Simulation summary

Co2PdNi2(110) (space group No. 107), thickness t = 7.1 Å; vdW-DF-cx; total magnetic moment per atom 1.05 μ_B/atom
CrOCl (space group No. 59), 2D form, layer number N = 1; PBEsol+U; total magnetic moment per atom 1.00 μ_B/atom
NbMnP (space group No. 62); RPBE; total magnetic moment per atom 0.33 μ_B/atom
NiFe, (110) slab, approximately 10 Å thick, with Al on the outermost Fe sites; PBEsol; total magnetic moment per atom 0.99 μ_B/atom
MnFePdNi5 (space group No. 38); LAK; total magnetic moment per atom 1.37 μ_B/atom
RuCo2 (space group No. 12); r2SCAN; total magnetic moment per atom 1.20 μ_B/atom
CrAu4 (space group No. 87); RPBE; total magnetic moment per atom 0.81 μ_B/atom
SrNiO2(001) (space group No. 63), thickness t = 7.4 Å; HSE06; total magnetic moment per atom 0.25 μ_B/atom
CoFe (space group Cmmm), (100) surface, 7.1 Å film; r2SCAN; total magnetic moment per atom 2.41 μ_B/atom
MgMn6Ge6 (space group No. 191); r2SCAN+rVV10; total magnetic moment per atom 1.07 μ_B/atom [experiment: saturation moment per atom 0.9385 μB (polycrystal, in a saturating field, 5 K, magnetisation at 9 T)]
Sc2FeCoRh2 (space group C2/m); PBE (remark: doubtful); total magnetic moment per atom 0.52 μ_B/atom
ferrite (Fe); PBE; total magnetic moment per atom 2.20 μ_B/atom [experiment: saturation moment per atom 2.2 μB (bulk)]